First-principles data

formula; space group; case; theory; remark; result; measured
CsCl-type silver fluoride; -; -1% biaxial strain in the (001) plane; DFT (LDA); -; lowest optical phonon frequency at Γ (imaginary shown as negative) 183.5 1/cm; -
cubic CoPt; Pm-3m; on the lattice of CoFe; RPBE; -; "density of states within about 0.2 eV of the Fermi energy 1.666 states/eV per atom; near-E_F spin polarization -67.49 %; max. atomic spin moment m_s 1.755 μB"; unstrained CoPt (CuAuI type, P4/mmm): ordered moment 1.6 μB (for Co, ordered)
monoclinic InB₂AsBi₂; Cm; -; PET-OMAD-S (machine-learned potential); -; ΔH_f 0.48 eV atom⁻¹; -
tetragonal CuSn₄; I4/mmm; -; DFT-PBE; -; ΔH_f 0.09 eV atom⁻¹; -
trigonal ordered HgGaS₀.₅Se₁.₅; P3m1; -; SevenNet-0 (machine-learned potential); doubtful: it includes the strain energy of another functional's geometry; ΔH_f -0.10 eV atom⁻¹; -
cubic ZrV₂; Fd-3m; on the lattice of ZrFe2; SevenNet-0 (machine-learned potential); without LO-TO splitting; highest optical phonon frequency at Γ 240 1/cm; -
ZnSnBr₆; -; 2D sheet, +2% biaxial strain in its plane; DFT-r2SCAN; -; calculated direct band gap 2.520 eV; -
CuAu-ordered Ga2PAs; P-4m2; -; PET-OMAD-S (machine-learned potential); -; lowest optical phonon frequency at Γ (imaginary shown as negative) 82.81 1/cm; -
cubic lanthanum aluminate; Pm-3m; -1% biaxial strain in the (111) plane; DFT-PBE; -; "strain energy E_s 3.285 meV atom⁻¹; average in-plane stress (σ_xx + σ_yy)/2 (tensile > 0) -4.597 GPa"; -
tetragonal ditungsten boride; I4/mcm; -3% biaxial strain in the (001) plane, other dimensions held; PW91; -; density of states within about 0.2 eV of the Fermi energy 0.524 states/eV per atom; -
hexagonal CuBSi; P6₃/mmc; -; DFT-PBEsol; -; ΔH_f 0.39 eV atom⁻¹; -
rhombohedral ordered Sc₀.₄Ga₀.₄Al₀.₂N; R3m; -; SevenNet-0 (machine-learned potential); -; "G_H 93.91 GPa; Young's modulus (Voigt–Reuss–Hill average) 245.9 GPa; elastic stiffness coefficient c11 368.9 GPa; elastic stiffness coefficient c12 159.9 GPa; elastic stiffness coefficient c13 111.9 GPa; elastic stiffness coefficient c33 431.9 GPa"; -
Ni3Sn4; C2/m; +1% biaxial strain in the (001) plane; DFT-PBEsol; -; density of states within about 0.2 eV of the Fermi energy 0.462 states/eV per atom; -
LaScAl2O6; R32; -; MACE-MPA-0 (machine-learned potential); -; ΔH_f -3.35 eV atom⁻¹; -
tetragonal Li₂PbIn; P4/mmm; -; SCAN; doubtful: the k-mesh, or the interpolation on it, may be too coarse; "density of states within about 0.2 eV of the Fermi energy 0.274 states/eV per atom; mean Fermi speed 10.16 10⁵ m/s"; -
trigonal ordered In₀.₃₇₅Ga₀.₅Al₀.₁₂₅Se; P3m1; -1% uniaxial strain along [1-100]; PBE+D3(BJ); -; volume per atom 26.1 Å³/atom; -
rock-salt AgCl; Fm-3m; -3% biaxial strain in the (111) plane; DFT-PBEsol; without LO-TO splitting; highest optical phonon frequency at Γ 142 1/cm; unstrained AgCl (Fm-3m): highest zone-centre phonon 119 cm⁻¹ (25 K, far-infrared reflection)
monoclinic Mo₆C₅; C2/m; +0.8% biaxial strain in the (001) plane; DFT-PBE; -; volume per atom 11.5 Å³/atom; -
monoclinic ordered Sn₀.₂₅Si₀.₅Ge₀.₂₅O₂; P2; -; MACE-MPA-0 (machine-learned potential); -; volume per atom 9.4 Å³/atom; -
trigonal MnPtCu; P3m1; -; PET-OMat-S (machine-learned potential); not the ground state; incompressibility 132 GPa; -
In6Se5S; -; sheet, -1.2% biaxial strain in its plane; PET-MAD-S 1.6 (machine-learned potential); -; "strain energy E_s 2.343 meV atom⁻¹; average in-plane stress σ_2D (+ tensile, − compressive) -0.928 N/m"; -
rhombohedral TlBPAs; R3m; -; DFT-r2SCAN; -; ΔH_f 0.31 eV atom⁻¹; -
Ag3IBr2; P-3m1; -; GFN1-xTB (tight binding); -; "G_H 11.46 GPa; Young's modulus (Voigt–Reuss–Hill average) 32.17 GPa; elastic stiffness coefficient c11 72.01 GPa; elastic stiffness coefficient c12 47.84 GPa; elastic stiffness coefficient c13 49.78 GPa"; -
trigonal ordered Si₀.₅Ge₀.₅; P-3m1; +2.4% biaxial strain in the (11-20) plane, other dimensions held; BLYP; -; calculated electronic band gap 0.00 eV; Si0.5Ge0.5 (alloy, amorphous): optical gap 1.45 eV (film, hydrogenated a-Si,Ge:H, about 50 at.% Ge, glow discharge, Tauc plot)
cubic NiTiF₆; Fm-3m; on the lattice of NiZrF6; DFT-PBE; -; lowest optical phonon frequency at Γ (imaginary shown as negative) 88.06 1/cm; -
SrCaTi2O6; Cmcm; +2% biaxial strain in the (001) plane; revPBE; doubtful: differences from other cells or methods may come from unequal k-meshes, smearings or other settings; conduction-band effective mass 0.74 mₑ; -
TiZrS4; P3m1; +1.5% uniaxial strain along [11-20]; DFT (LDA); -; lowest optical phonon frequency at Γ (imaginary shown as negative) -33.76 1/cm; -
orthorhombic GaB₇N₈; Imm2; -; rev-vdW-DF2; -; calculated electronic band gap 1.07 eV; -
hexagonal dinickel germanide; P6₃/mmc; at 9 GPa; DFT-PBEsol; -; relative change in volume ΔV/V_0 -4.002 %; -
Mn2PtNi5; P4/mmm; -3% uniaxial strain along [100]; BLYP; -; magnetic moment per atom 1.18 μB per atom; -
tetragonal iridium oxide; P4₂/mnm; -1.5% biaxial strain in the (001) plane; DFT-PBEsol; -; volume per atom 10.4 Å³/atom; unstrained IrO2 (P42/mnm): volume 10.68 Å³/atom (diffraction)
LuS; P63/mmc; -; PBE+D3; -; volume per atom 19.4 Å³/atom; LuS (Fm-3m): volume 19.21 Å³/atom (diffraction)